Computed values

* PtV2Se6 (space group C2/m), no spin: rev-vdW-DF2 atomic volume 20.0 A^3/atom
* Ag₂Sn₃Pb (space group Pn-3m): DFT-PBEsol atomic volume 25.5 A^3/atom
* Co₂NiIr₂Al₅ (space group P1), P1 order: DFT-r2SCAN atomic volume 12.3 A^3/atom
* K₂Ti₄O₉ (space group C2/m), +1.2% uniaxial strain along [010]: SevenNet-l3i5 (machine-learned potential) atomic volume 13.9 A^3/atom
* Ta₅W₂ (space group C2/m), -1% biaxial strain in the (001) plane: DFT-HSE06 atomic volume 17.2 A^3/atom
* Hf₂Zr₃N₄ (space group P-3m1): DFT-r2SCAN atomic volume 13.2 A^3/atom
* Rh₃ReAs₄ (space group Pm), +1% biaxial strain in the (001) plane: HSEsol atomic volume 15.1 A^3/atom
* ordered In₀.₆₂₅Ga₀.₃₇₅Te (space group Pm): DFT-PBEsol atomic volume 27.7 A^3/atom
* MgLaNi₂Sb₂ (space group P-3m1): mBEEF atomic volume 19.7 A^3/atom
* Co₃RuAg₆Cu₆ (space group Pm): DFT-PBEsol atomic volume 13.4 A^3/atom
* ordered MgSe₀.₁₂₅Te₀.₈₇₅ (space group Fmm2), -1.5% biaxial strain in the (100) plane: DFT-HSE06 atomic volume 32.1 A^3/atom
* Cs4MgAs2 (space group R-3m): mBEEF atomic volume 50.2 A^3/atom
* Hg₂CdTe₃ (space group P-3m1): DFT (LDA) atomic volume 26.7 A^3/atom
* RhIn₃ (space group P4₂/mnm): DFT-r2SCAN atomic volume 22.3 A^3/atom
* A15 Ti3Ir (space group Pm-3n), -1% uniaxial strain along [001]: r²SCAN+SOC atomic volume 15.6 A^3/atom; vs experiment: unstrained Ti3Ir (Pm-3n): volume 15.71 Å³/atom (diffraction)
* AuCuIn₂ (space group P-6m2): DFT-HSE06 atomic volume 19.7 A^3/atom
* Ta₂Nb₃Ti₂ (space group R-3m): DFT-HSE06 atomic volume 17.7 A^3/atom
* TaCo₂ (space group Fd-3m): rVV10 atomic volume 12.9 A^3/atom; vs experiment: volume 12.59 Å³/atom (diffraction)
* Ta2SnO6 (space group C2/c), -1% uniaxial strain along [010]: r²SCAN+D3(BJ)-ATM atomic volume 12.8 A^3/atom; vs experiment: unstrained Ta2SnO6 (Cc): volume 12.85 Å³/atom (diffraction)
* YRu (space group R-3m): DFT-r2SCAN atomic volume 20.3 A^3/atom
* Ru₆In₅Sn (space group Cmmm): MACE-MPA-0 (machine-learned potential) atomic volume 16.9 A^3/atom
* NiAg₈ (space group I4/mmm): DFT-PBEsol atomic volume 15.9 A^3/atom
* Sn4S3Te (space group Cmmm): PET-MAD-S 1.6 (machine-learned potential) atomic volume 26.7 A^3/atom
* GaBNAs (space group Pmm2): DFT-PBEsol atomic volume 13.3 A^3/atom
* MnPtNiIn (space group F-43m), at 4 GPa: MACE-MPA-0 (machine-learned potential) atomic volume 15.1 A^3/atom
* C20H14N2 (space group P-1), at 2 GPa: r²SCAN+D3(BJ)-ATM atomic volume 8.1 A^3/atom; vs experiment: C20H14N2 (P-1) at ambient pressure: volume 9.23 Å³/atom (293 K, diffraction)
* SrNiCuZn (space group R3m): DFT-HSE06 atomic volume 20.4 A^3/atom
* ordered Mg₀.₅Zn₀.₅Te (space group Pmn2₁), +2% uniaxial strain along [100]: DFT-HSE06 atomic volume 31.5 A^3/atom
* Ti₅Ta (space group P-62m): EAM (force field) atomic volume 17.8 A^3/atom
* HfTa₂Zn₃ (space group P4/mmm): DFT-HSE06 atomic volume 16.6 A^3/atom
* Ta2Nb4As3Bi3 (space group Cm), -3% biaxial strain in the (100) plane: DFT-PBEsol atomic volume 19.2 A^3/atom
* BaGa₂PbO₆ (space group R-3): B1WC atomic volume 15.3 A^3/atom